With PBEsol, we obtain for a freestanding sheet of cadmium fluoride (CdF2) (remark: without LO-TO splitting) a top zone-centre optical mode of 316 cm-1.
With LDA, we obtain for Ag3In4 [I4/mmm] ((001) in-plane biaxial strain of -1.5%) a relative change in the (001) interplanar spacing of 1.702 %.
Calculations on magnesium bismuthide (Mg3Bi2) [P-3m1] (keeping the Mg3Sb2 lattice) with r²SCAN yield a minimum optical phonon frequency ω_min at the Γ point (imaginary modes negative) of 61.94 cm-1.
With r²SCAN, we obtain for WSnS4 [Imma] a calculated E_g of 0.00 eV.
With PBE, we obtain for SnPb3 [Fm-3m] (keeping the ZnPb3 lattice) a near-Fermi-level density of states (DOS, window half-width ≈ 0.2 eV) of 0.563 states/eV per atom.
Calculations on ordered NaAuTe0.5Se0.5 [P4mm] (pressure: 1.5 GPa) with LDA yield an average volume per atom of 21.1 Å3/atom.
With CHGNet 0.3.0+D3(BJ) (machine-learned potential), we obtain for LaSb5O12 [R-3m] (+2.4% biaxial strain in the (0001) plane) an average volume per atom of 14.4 Å3/atom. In the lab, unstrained LaSb5O12 (R-3m) shows a volume of 13.96 Å³/atom (293 K, diffraction).
With r2SCAN+D3(BJ), we obtain for ordered Ge0.875Si0.125 [Amm2] an enthalpy of formation of 0.01 eV/atom.
With r2SCAN+D3(BJ)-ATM, we obtain for scandium aluminate (ScAlO3) [R3c] a direction-averaged hole mass m_h (harmonic mean) of 1.109 m_e, a Voigt–Reuss–Hill shear modulus of 111.4 GPa, a Hill-averaged Young's modulus of 281.4 GPa, an elastic stiffness constant C11 of 408.8 GPa and an elastic stiffness constant C12 of 185.2 GPa. In the lab, ScAlO3 (perovskite, Pnma) shows a shear modulus of 140 GPa (isotropic aggregate).
With PBEsol, we obtain for BaSrTiSnO6 [F-43m] a B_0 of 167 GPa.
With GFN1-xTB (tight binding), we obtain for Ag3CuCl4 [R-3m] an electron effective mass of 0.63 m_e.
With HSEsol, we obtain for TiSi2O6 [C2] (+1.6% biaxial strain in the (001) plane) a calculated minimum direct band gap of 6.026 eV.
With PBEsol, we obtain for ZrSnO4 [Cmmm] an electron effective mass of 0.37 m_e.
Calculations on Ti2W5 [Fmmm] with EAM (force field) yield a Voigt–Reuss–Hill shear modulus of 106.8 GPa and a Hill-averaged Young's modulus of 276.2 GPa.
With HSE06, we obtain for wurtzite cadmium sulfide ((0001) plane strained biaxially by +1.5%, remaining dimensions unchanged) a calculated minimum direct band gap of 2.067 eV. Experimentally, unstrained CdS (P63mc) has a band gap of 2.5 eV.
Calculations on TiMo2ReS8 [Pmm2] ((010) in-plane biaxial strain of +0.5%) with PBE+D3(BJ) yield a near-Fermi-level density of states (DOS, window half-width ≈ 0.4 eV) of 0.440 states/eV per atom, an elastic strain energy of 0.560 meV per atom and an average of the two in-plane principal stresses (tension taken as positive) of 1.150 GPa.